Simulation summary

* TiNb$_2$Co (space group Imm2), using the TiMo$_2$Co cell parameters: PBEsol (remark: without LO-TO splitting) ω$_{max}$(Γ) 320 cm-1
* YHCl$_2$ (space group P6$_3$/mmc): rVV10 (remark: without LO-TO splitting) ω$_{max}$(Γ) 1216 cm-1
* PdAu$_2$ (space group C2/m): r²SCAN (remark: without LO-TO splitting) ω$_{max}$(Γ) 172 cm-1
* CaCuO2 (space group P4/mmm): r²SCAN (remark: without LO-TO splitting) ω$_{max}$(Γ) 600 cm-1 [measured: CaCuO2 (infinite-layer, P4/mmm): highest zone-centre phonon 573 cm⁻¹ (film, 300 K, infrared reflectivity)]
* Li$_3$TaO$_4$ (space group C2/m): r²SCAN (remark: without LO-TO splitting) ω$_{max}$(Γ) 761 cm-1
* Pt2Pd2Cd (space group Immm): PET-OMat-S (machine-learned potential) (remark: without LO-TO splitting) ω$_{max}$(Γ) 176 cm-1
* CoMn$_7$ (space group Fm-3m): HSE06 (remark: doubtful; without LO-TO splitting) ω$_{max}$(Γ) 258 cm-1
* Sn$_5$Ge$_4$Pb$_3$ (space group P3m1): PET-OMAD-S (machine-learned potential) (remark: without LO-TO splitting) ω$_{max}$(Γ) 226 cm-1
* GaBAsSb (space group Pmm2): LDA (remark: without LO-TO splitting) ω$_{max}$(Γ) 566 cm-1
* AgTl$_4$AlSe$_8$ (space group P-42m), using the AgIn$_4$AlSe$_8$ cell parameters: PBEsol (remark: without LO-TO splitting) ω$_{max}$(Γ) 354 cm-1
* CaAu2Sn2 (space group I4/mmm): HISS (remark: without LO-TO splitting) ω$_{max}$(Γ) 203 cm-1
* BaFe2C2 (space group I4/mmm), +3% biaxial strain in the (001) plane: PBEsol (remark: without LO-TO splitting) ω$_{max}$(Γ) 588 cm-1